Calculated properties

* Ga2Al5Sb7 in R3m, no. 160: HSE06 calculated smallest direct gap 1.292 eV, harmonic mean of the directional hole effective masses 0.166 m0
* LiBaAgHfS4 in P-42c: PBEsol0 calculated smallest direct gap 3.381 eV, median optical transition energy 7.482 eV
* C14H16Cl2N2O6 in P-1, no. 2, at 1.5 GPa: DD-RSH-CAM calculated smallest direct gap 4.096 eV
* Zn6S2Te3Se in P1, no. 1, at 1 GPa: BEEF-vdW calculated smallest direct gap 1.256 eV
* CsSrBi in P4/nmm, at 1 GPa: HLE16 calculated smallest direct gap 1.871 eV
* Cs2Rb2KCuSb2 in R-3m, +2% biaxial strain in the (10-10) plane: MS2 calculated smallest direct gap 1.128 eV
* YBO2Se in Cmc21, -1.2% uniaxial strain along [010]: B1WC calculated smallest direct gap 3.874 eV
* BaSrY2O5 in P-1, no. 2, +1.5% biaxial strain in the (001) plane: HSE06 calculated smallest direct gap 4.812 eV
* BTe in Fmm2, no. 42, +1.12% shear strain between [010] and [100]: M08-HX calculated smallest direct gap 5.340 eV
* InGa7Te3Se5 in P3m1, no. 156: HSE06+D3 calculated smallest direct gap 1.008 eV
* HfTi3O8 in Immm, no. 71: DD-RSH-CAM calculated smallest direct gap 4.666 eV
* Cd2SeTe in P3m1: HSE06 calculated smallest direct gap 1.016 eV
* Cs2K2Zn4Sb3P in Cm, no. 8: HSE12 calculated smallest direct gap 1.026 eV
* indium monotelluride, atomically thin sheet: HSE06@PBE calculated smallest direct gap 2.114 eV
* W4Se5Te3 in Cm, no. 8, +2.4% uniaxial strain along [010]: SCAN calculated smallest direct gap 1.040 eV
* C16H4Cl4N4 in P-1, no. 2, +1% biaxial strain in the (001) plane: HSE06+D3(BJ) calculated smallest direct gap 2.383 eV, ΔE vs. the undeformed cell 0.162 meV atom⁻¹, mean in-plane stress (negative in compression) 0.155 GPa
* COSe in R3m, no. 160, +4.5% biaxial strain in the (10-10) plane, other dimensions held: r²SCAN+D3(BJ) calculated smallest direct gap 4.598 eV
* Li2CaMgBr6 in R3, no. 146, on the lattice of Li2CaMgCl6: DD-RSH-CAM calculated smallest direct gap 7.423 eV
* In2AlGaSe6 in R3m, no. 160, -0.75% uniaxial strain along [11-20]: HSE06+D3(BJ) calculated smallest direct gap 1.446 eV
* C6Cl2N2S4 in P21/c, no. 14, at 4 GPa: HSE06+D3(BJ) calculated smallest direct gap 1.244 eV
* ilmenite-type ZnSnO3 in R-3, at 10 GPa: GW (G₀W₀@r²SCAN) calculated smallest direct gap 3.978 eV; vs experiment: ZnSnO3 (R-3) at ambient pressure: optical gap 3.7 eV (at an unstated temperature, by optical absorption)
* C6H4N2O in P21/c, no. 14, at 1 GPa: r²SCAN+D3(BJ) calculated smallest direct gap 2.668 eV
* C8H4N2O2 in P21/c, no. 14: r²SCAN+D3(BJ) calculated smallest direct gap 3.320 eV
* Au2N2C2SO in Pm, on the lattice of Ag2N2C2SO: HSE06+D3(BJ) calculated smallest direct gap 3.385 eV
* SbAs3Te6 in P21/m, +3.6% biaxial strain in the (001) plane, other dimensions held: TM calculated smallest direct gap 0.535 eV
* carbon diselenide in P42/mnm, no. 136, at 4 GPa: r²SCAN+D3(BJ) calculated smallest direct gap 1.734 eV
* Pb2SnMgTe4 in C2/m, no. 12: r2SCAN calculated smallest direct gap 0.895 eV
* HfTi2SiO8 in Pmmn, on the lattice of HfSn2SiO8: PBEsol calculated smallest direct gap 1.519 eV
* Ga2BN3 in Imm2, no. 44, at 7.5 GPa: PBEsol calculated smallest direct gap 2.917 eV
* SeO3 in Ama2: MN12-SX calculated smallest direct gap 4.709 eV
* CaPb3Ge2O8 in C2, no. 5, +1% uniaxial strain along [010]: DD-r²SCANH calculated smallest direct gap 4.894 eV
* CsNaBr2 in P4/nmm, -1.5% biaxial strain in the (001) plane: N12-SX calculated smallest direct gap 5.163 eV